| crystal | symmetry | case | functional | remark | result | observed |
|---|---|---|---|---|---|---|
| Al5GaN3P3 | Cm, monoclinic | +1% biaxial strain in the (001) plane | MACE-MPA-0 (machine-learned potential) | - | volume 15 Å³/atom | - |
| MgHf2O5 | Cmcm | - | SevenNet-0 (machine-learned potential) | - | shear modulus (Hill average) 59.15 GPa; Young's modulus (Hill average) 155.6 GPa; Poisson's ratio (Hill average) 0.316; longitudinal speed of sound in a polycrystal 5.565 km/s; transverse speed of sound in a polycrystal 2.888 km/s; elastic Debye temperature 404.1 K | - |
| WNb3O8 | Cmmm, orthorhombic | +1% biaxial strain in the (010) plane | PET-OMat-S (machine-learned potential) | - | volume 13 Å³/atom | - |
| ordered LiTa0.5Nb0.5S3 | Pmc2_1, orthorhombic | - | MACE-MPA-0 (machine-learned potential) | - | bulk modulus 30 GPa | - |
| Co | Fm-3m, cubic | - | PBE | - | density of states within about 0.2 eV of the Fermi level 1.192 states/eV per atom; mean Fermi velocity 3.679 10⁵ m/s; spin polarisation near the Fermi level -74.43 %; shear modulus (Hill average) 98.66 GPa; Young's modulus (Hill average) 254.9 GPa; elastic constant C11 282.4 GPa | Young's modulus = 199.7 GPa (β (fcc), 298 K), C11 = 225 GPa (298 K); Co (P63/mmc): shear modulus = 75 GPa |
| ordered In0.25Ga0.75Se0.75S0.25 | P3m1, trigonal | +1.5% uniaxial strain along [0001] | PET-OMat-S+D3(BJ) (machine-learned potential) | - | volume 25 Å³/atom | - |
| TiNbO4 | Pmn2_1, orthorhombic | - | r²SCAN | - | volume 11 Å³/atom | - |
| NiHgO2 | R-3m, rhombohedral | - | PBEsol | - | volume 12 Å³/atom | - |
| TiTa2CN2 | Amm2, orthorhombic | - | rev-vdW-DF2 | - | density of states within about 0.2 eV of the Fermi level 0.473 states/eV per atom | - |
| ordered In0.6Al0.4As0.4Sb0.6 | R3m, rhombohedral | +2% biaxial strain in the (0001) plane | PBE | - | strain normal to the (0001) plane -1.064 % | - |
| Sc4InN5 | R-3m | -0.75% biaxial strain in the (10-10) plane | PBE | - | lattice constant a 3.234 Å; lattice constant c 38.98 Å; density 5.175 g/cm³; mean distance to the nearest neighbour 2.255 Å; shortest distance from N to its first shell of neighbours 2.234 Å; longest distance from N to its first shell of neighbours 2.331 Å | - |
| 4H-ZnS | - | - | RPBE | - | calculated band gap 2.1 eV | band gap = 3.85 eV (4H) |
| Se | P3_121, trigonal | +2% uniaxial strain along [11-20], other dimensions held | PET-OMAD-S+D3(BJ) (machine-learned potential) | - | energy relative to the unstrained cell 1.939 meV/atom; uniaxial stress, positive in tension 1.371 GPa | - |
| PbNa2O2 | C2/c, monoclinic | - | MACE-MPA-0 (machine-learned potential) | without LO-TO splitting | highest zone-center phonon frequency 491 cm-1 | - |
| BiSeCl | Pnma, orthorhombic | at 4.5 GPa | BLYP | - | calculated smallest direct gap 1.381 eV | - |
| ordered CaZr0.5Ti0.5O3 | P4mm, tetragonal | - | SCAN | doubtful | hole mass (harmonic mean over directions) 1.508 m_e | - |
| SnSSe | P3m1, trigonal | on the lattice of MoSSe | LDA | - | density of states within about 0.4 eV of the Fermi level 0.535 states/eV per atom | - |
| Al5N2PAs2 | R3m, rhombohedral | - | PET-OMAD-S (machine-learned potential) | - | volume 17 Å³/atom | - |
| Al2AgCuSe4 | I-4, tetragonal | +2% biaxial strain in the (001) plane, other dimensions held | PBE+D3(BJ) | - | calculated smallest direct gap 0.782 eV | - |
| ordered Cd0.5Zn0.5S0.5Se0.5 | P3m1, trigonal | - | PET-MAD-S 1.6 (machine-learned potential) | - | volume 24 Å³/atom | - |
| CsCl-type NbRu | - | - | PET-OMat-S (machine-learned potential) | doubtful: the cell is unstable against strain in DFT | elastic constant C11 200.8 GPa; elastic constant C12 236.7 GPa; elastic constant C44 57.11 GPa | - |
| VTiO4 | Cmmm, orthorhombic | +3% biaxial strain in the (001) plane | MACE-MPA-0 (machine-learned potential) | - | volume 11 Å³/atom | - |
| VTiHf2O8 | C2/m, monoclinic | -0.8% biaxial strain in the (001) plane | PET-OMat-S (machine-learned potential) | - | volume 12 Å³/atom | - |
| gamma′-Fe4C | - | +3% uniaxial strain along [111] | PBE | - | net magnetic moment 1.6 μB/atom | - |
| MgCu2-type Pd2Ba | - | on the lattice of BaRh2 | MACE-MPA-0 (machine-learned potential) | - | shear modulus (Hill average) 34.49 GPa; Young's modulus (Hill average) 91.72 GPa; elastic constant C11 122.5 GPa; elastic constant C12 73.44 GPa; elastic constant C44 43.37 GPa; Poisson's ratio (Hill average) 0.330 | - |
| BaB2S4 | Cc, monoclinic | - | RPBE | doubtful | hole mass (harmonic mean over directions) 1.495 m_e | - |
| orthorhombic SiS2 | - | +2.4% biaxial strain in the (001) plane | r2SCAN+D4 | - | lowest optical phonon at the zone centre (negative if imaginary) 64.95 cm⁻¹; mean electronic relative permittivity 3.670; long-wavelength refractive index (mean over directions) 1.916 | - |
| LaNaS2 | R-3m, rhombohedral | - | HSE06@PBE | - | calculated band gap 3.5 eV | - |
| body-centered cubic Ru | - | - | PET-OMat-S (machine-learned potential) | - | volume 14 Å³/atom | Ru (P63/mmc): volume = 13.57 Å³/atom (diffraction) |
| CsCl-type AlIr | - | - | r²SCAN | - | mean Fermi velocity 5.044 10⁵ m/s | - |
| Ni2BaAsSb | I4mm, tetragonal | +3% uniaxial strain along [001] | PBEsol | - | density of states within about 0.2 eV of the Fermi level 0.724 states/eV per atom; energy relative to the unstrained cell 1.354 meV/atom; uniaxial stress, positive in tension 0.701 GPa | - |
| NbTaS5 | P2/m, monoclinic | - | HSE06@PBE | - | calculated band gap 1.3 eV | - |